ZnF2(110)/HfSiO4(100) stack by r2SCAN+rVV10 => work of interfacial separation 0.879 J/m^2, minimum interfacial distance 2.08 Å, interface dipole 0.983 eV
PbS(100)/Dy2O3(110) heterostructure by r2SCAN+rVV10 with HSE06 band edges (remark: 4f levels left out) => valence band offset ΔEv (positive if lower in Dy2O3) 2.66 eV, conduction band offset ΔEc (positive if lower in Dy2O3) -2.39 eV
Fm-3m Co2FeSi(111) on P63mc CdBr2(0001) [4H polytype] by r2SCAN+rVV10 (remark: this method failed a lab check: work of separation) => work of interfacial separation 0.691 J/m^2
Ru2VGe [Fm-3m] by r²SCAN (remark: the magnetic order is undecided) => magnetic moment per atom 0.25 μ_B/atom
Fm-3m KCl(100) on I41/a HfGeO4(001) by r2SCAN+rVV10 with HSE06 band edges => valence band offset ΔEv (positive if lower in HfGeO4) 0.799 eV, conduction band offset ΔEc (positive if lower in HfGeO4) 1.15 eV
InF3(01-12)/TiO2(101) (I41/amd) heterostructure by r2SCAN+rVV10 with HSE06 band edges => valence band offset ΔEv (positive if lower in TiO2) -2.18 eV, conduction band offset ΔEc (positive if lower in TiO2) 0.662 eV
Pnnm CuSe2(010) on P6322 SrTa4O11(11-20) by r2SCAN+rVV10 with HSE06 band edges (remark: this method failed a lab check: a barrier's change between two metals on one substrate) => n-type Schottky barrier 2.37 eV, p-type Schottky barrier 2.55 eV
WO3 [P31m] by r²SCAN => ΔEf -2.30 eV/atom [measured: WO3 (P21/c): formation enthalpy -842.9 kJ/mol]